Within HSE06 hybrid DFT, La₂LuScO₆ in P2₁/c is found to have a formation energy of -3.63 eV atom⁻¹.
Rb₂NaGdF₆ in I4/m was studied in r2SCAN meta-GGA, where its formation energy equals -3.53 eV atom⁻¹.
Within r2SCAN meta-GGA, InVMoO7 in P63 is found to have a formation energy of -2.18 eV atom⁻¹.
Within r2SCAN+rVV10, Li3MnBi2 in I-42d is found to have a formation energy of -0.36 eV atom⁻¹.
Within r2SCAN meta-GGA, CaLu2HfO6 in Pmc21 (no spin) is found to have a formation energy of -3.61 eV atom⁻¹.
Within r2SCAN meta-GGA, FeGa₂Se₄ in I4̄2m is found to have a formation energy of -0.62 eV atom⁻¹.
Within r2SCAN meta-GGA, Mo₅SiC₄ in P6̄m2 is found to have a formation energy of -0.10 eV atom⁻¹.
Within r2SCAN+rVV10, LuF3 in Pnma is found to have a formation energy of -4.45 eV atom⁻¹. Measurements on it find a formation enthalpy of -1701 kJ/mol, or -4.407 eV/atom (298 K).
Within DFT (PBE), VMnNi₂Sb₂ in P4̄m2 is found to have a formation energy of -0.15 eV atom⁻¹.
MgRhGe in P4/nmm was studied in r2SCAN meta-GGA, where its formation energy equals -0.57 eV atom⁻¹.
NCl₅ in R3m was studied in r2SCAN+D4, where its formation energy equals 0.20 eV atom⁻¹.
Within DFT (PBE), B2 TiFe is found to have a formation energy of -0.43 eV atom⁻¹. As measured, it has a formation enthalpy of -45 kJ/mol (at 298 K, by solution calorimetry).
Mn₃Cu₄As₃ in Cmcm was studied in r2SCAN+rVV10, where its formation energy equals -0.23 eV atom⁻¹.
Within DFT (PBE), SmZn4 in C2/m is found to have a formation energy of -0.30 eV atom⁻¹.
Within r2SCAN+rVV10, CaBe2(BO3)2 in P-1 is found to have a formation energy of -2.95 eV atom⁻¹.
rhombohedral Cr₂Se₃ in R3̄ was studied in r2SCAN meta-GGA, where its formation energy equals -0.83 eV atom⁻¹. In experiments on Cr2Se3 (phase not stated), the formation enthalpy is -268 kJ/mol, or -0.556 eV/atom (derived from transport rate data, chemical transport rates).
Y2MgPtO6 in P21/c (no spin) was studied in r2SCAN+rVV10, where its formation energy equals -2.84 eV atom⁻¹.
TlMnO(PO₄) in Pnma was studied in r2SCAN+U, where its formation energy equals -1.95 eV atom⁻¹.
Fe₂F₅ in C2/c was studied in DFT (PBE), where its formation energy equals -2.10 eV atom⁻¹.
Within r2SCAN+rVV10, K₂PdI₄ in P4/mmm is found to have a formation energy of -1.05 eV atom⁻¹.
Within r2SCAN meta-GGA, Mn₅Pt₂Ga in I4/mmm is found to have a formation energy of -0.50 eV atom⁻¹.
KCo₂F₆ in Pmn2₁ was studied in r2SCAN+U, where its formation energy equals -2.45 eV atom⁻¹.
Within r2SCAN+rVV10, Hg₃Mn₂Se₃ in P3̄m1 is found to have a formation energy of -0.46 eV atom⁻¹.
RbCr₅Te₈ in C2/m was studied in r2SCAN meta-GGA, where its formation energy equals -0.58 eV atom⁻¹.
Hf₃Ti₂Rh₃ in P6₃/mcm was studied in r2SCAN meta-GGA, where its formation energy equals -0.72 eV atom⁻¹.
In3SbAs2 in Imm2 was studied in r2SCAN meta-GGA, where its formation energy equals -0.33 eV atom⁻¹.
Within r2SCAN+rVV10, Cs₂NaCrBr₆ in P3̄m1 is found to have a formation energy of -1.65 eV atom⁻¹.
VRu₃C in Pm3̄m was studied in r2SCAN meta-GGA, where its formation energy equals 0.06 eV atom⁻¹.
PdSeS in P2₁ was studied in r2SCAN+rVV10, where its formation energy equals -0.32 eV atom⁻¹.
Within DFT (PBE), Ba₂Sb in I4/mmm is found to have a formation energy of -0.75 eV atom⁻¹.
KCuTe in P63/mmc was studied in r2SCAN meta-GGA, where its formation energy equals -0.70 eV atom⁻¹.
Li₂CO₃ in C2/m was studied in r2SCAN+rVV10, where its formation energy equals -2.00 eV atom⁻¹. Measurements on Li2CO3 (C2/c) find a formation enthalpy of -1200 kJ/mol (thermochemical compilation).